Computed values

Ti2NbMoSe8 (Cm), +1.5% biaxial strain in the (100) plane
functional: hybrid DFT (HSE06)
magnetization M: 0.09 μB per atom

quaternary Heusler MnFeCoGa (F-43m), +1.5% biaxial strain in the (001) plane
functional: WC
magnetization M: 0.76 μB per atom
observed: unstrained MnFeCoGa (F-43m): saturation moment per atom = 0.8025 μB (5 K, SQUID magnetometry)

AsNi2GaO6 (R3, No. 146), with the lattice vectors of SbNi2GaO6
functional: vdW-DF-cx+U
magnetization M: 0.00 μB per atom

Fe4PtNi (Cmmm, No. 65), +1.6% (001) biaxial strain
functional: WC
magnetization M: 1.81 μB per atom

ScTiFe2C (P4/mmm), on the lattice of ScMnFe2C
functional: DFT (PBEsol)
remark: doubtful
magnetization M: 0.00 μB per atom

Co4Pd3Mn2 (C2/m, No. 12)
functional: DFT (PBEsol)
magnetization M: 1.63 μB per atom

Nb2RuIrO8 (Imm2, No. 44)
functional: r2SCAN+SOC
magnetization M: 0.08 μB per atom

MnSn2 (I4/mcm), +2.4% uniaxial strain along [001], other dimensions held
functional: v2-sregTM
magnetization M: 0.75 μB per atom

Ta2RuCo3Ni2 (Cmmm, No. 65)
functional: DFT (PBEsol)
magnetization M: 0.23 μB per atom

MnRu3Ga4 (P4/mmm, No. 123)
functional: DFT (PBEsol)
magnetization M: 0.31 μB per atom

Fe3Ni (Cmmm, No. 65)
functional: DFT (PBEsol)
magnetization M: 1.89 μB per atom

PtNi7 (P-6m2, No. 187)
functional: OFR2
magnetization M: 0.61 μB per atom

Mn2GeCl6 (C2/m, No. 12), moments alternating up-down-up-down
functional: r2SCAN+rVV10
magnetization M: 0.00 μB per atom

iron monoboride (Pnma, No. 62)
functional: TM
magnetization M: 0.60 μB per atom
observed: saturation moment per atom = 0.56 μB (FeB type, bulk magnetic measurements)

L21 MnCo2Si
functional: DFT (LDA)
magnetization M: 1.25 μB per atom
observed: saturation moment per atom = 1.242 μB (L2_1 Heusler, 5 K, SQUID magnetometry)

TiMnPt2 (P4/mmm, No. 123)
functional: DFT (PBEsol)
magnetization M: 0.68 μB per atom

Co (P4132), -4.5% biaxial strain in the (110) plane, other dimensions held
functional: DFT (PBEsol)
magnetization M: 1.55 μB per atom
observed: unstrained Co (P63/mmc): saturation moment per atom = 1.72 μB (bulk)

Mn3Ga (P63/mmc)
functional: r2SCAN+rVV10
magnetization M: 2.63 μB per atom
observed: Mn3Ga (D022, I4/mmm): saturation moment per atom = 0.26 μB

MgLa2CrO6 (R-3, No. 148), +1.6% biaxial strain in (0001), no Poisson relaxation
functional: WC
magnetization M: 0.20 μB per atom

Sc2CrNi9 (P4/mmm)
functional: AM05+SOC
magnetization M: 0.07 μB per atom

C4H12I2CuN20 (P4nc, No. 104)
functional: HSE06+D3(BJ)
magnetization M: 0.03 μB per atom

Cs2KVCl6 (Fm-3m, No. 225)
functional: DFT (r2SCAN)
magnetization M: 0.20 μB per atom

Pt3Ni3Mg2 (Pmmm, No. 47)
functional: hybrid DFT (HSE06)
magnetization M: 0.34 μB per atom

FeCo2Rh (I-4m2), on the lattice of FeIr2Rh
functional: v2-sregTM
magnetization M: 1.87 μB per atom